Simulation summary

[DFT-HSE06] triclinic MgMo3S4 (space group P-1, no. 2): calculated direct band gap = 2.01 eV
[DFT-r2SCAN] orthorhombic BNaSe2 (space group Pmna, no. 53): K_0 = 16 GPa
[r2SCAN+rVV10] BaHF3 (space group P21/m): ΔH_f = -3.3 eV/atom
[the RPA on formation and cohesion (on PBEsol's orbitals)] paolovite (Pd2Sn): cohesive energy in the random-phase approximation = 4.00 eV/atom
[DFT-r2SCAN] Na2O2 (space group Pa-3): ΔH_f = -1.1 eV/atom; vs measured: Na2O2 (P-62m): formation enthalpy -510.9 kJ/mol, or -1.324 eV/atom (298 K)
[rev-vdW-DF2] PbGeBr6 (space group R-3): density = 4.92 g/cm3, energy relative to the most stable decomposition products = 142 meV atom⁻¹
[DFT-r2SCAN] rhombohedral B6NaNi12 (space group R-3m, no. 166): cell volume per atom = 10 Å³ per atom
[DFT-HSE06] monoclinic BrI3Nb (space group P21/c, no. 14): calculated energy band gap = 1.3 eV
[DFT-PBE] tetragonal Cl2Cu2O (space group I41/amd, no. 141): cell volume per atom = 19 Å³ per atom; vs measured: Cl2Cu2O (Fddd): volume 17.38 Å³/atom (diffraction)
[DFT-r2SCAN] rhombohedral B4CTa3 (space group R-3m, no. 166): ΔH_f = -0.7 eV/atom
[r2SCAN+rVV10] CdZn2SnTe4 (space group R3m): net magnetic moment μ = 0.0 μB/atom
[DFT-r2SCAN] trigonal Li2MnO6Te (space group P-31c, no. 163): density = 4.72 g/cm3, cohesive energy per atom = 4.38 eV/atom
[DFT-r2SCAN] LaIn(BO3)2 (space group R-3c): net magnetic moment μ = 0.0 μB/atom
[DFT-PBE] rhombohedral BLi7Si2 (space group R-3m, no. 166): density = 1.50 g/cm3, energy relative to the most stable decomposition products = 144 meV atom⁻¹, cohesive energy per atom = 2.77 eV/atom, DOS at the Fermi level = 0.14 per eV per atom
[r2SCAN+rVV10] hexagonal FeLiS3Sc (space group P6322, no. 182): maximum atomic magnetic moment μ_max = 3.41 μB, μ_0M = 0.00 T, E(lowest non-FM order) − E(FM) = -124 meV per magnetic atom
[r2SCAN+rVV10] Sc2CF2 (space group P21/m): cell volume per atom = 12 Å³ per atom
[r2SCAN+U] α-chromium tetrafluoride: maximum atomic magnetic moment μ_max = 1.55 μB, μ_0M = 0.00 T, E(lowest non-FM order) − E(FM) = -13 meV per magnetic atom
[DFT-r2SCAN] CsCN (space group R3m): cell volume per atom = 25 Å³ per atom
[r2SCAN+rVV10] monoclinic BrCl5Pt3 (space group C2/m, no. 12): density = 6.48 g/cm3, cohesive energy per atom = 3.46 eV/atom
[DFT-r2SCAN] hexagonal iron trifluoride (FeF3) (space group P6322, no. 182): density = 4.00 g/cm3, energy relative to the most stable decomposition products = 19 meV atom⁻¹, cohesive energy per atom = 4.43 eV/atom; vs measured: FeF3 (R-3c): cohesive energy 4.25 eV per atom (heats of formation); FeF3 (hexagonal): density 3.52 g/cm³
[DFT-PBE] cubic Laves phase lanthanum dialuminide (space group Fd-3m, no. 227): density = 4.73 g/cm3, energy relative to the most stable decomposition products = -61 meV atom⁻¹, cohesive energy per atom = 4.19 eV/atom, DOS at the Fermi level = 0.69 per eV per atom; vs measured: density 4.74 g/cm³ (X-ray density)
[DFT-r2SCAN] monoclinic Cu3FeO8Pd (space group C2, no. 5): density = 5.92 g/cm3, energy relative to the most stable decomposition products = 23 meV atom⁻¹, cohesive energy per atom = 4.09 eV/atom
[DFT-r2SCAN] Rb2FeF4 (space group I4/mmm): cell volume per atom = 17 Å³ per atom
[DFT-r2SCAN] cubic AlAu2Zr (space group Fm-3m, no. 225): ΔH_f = -0.6 eV/atom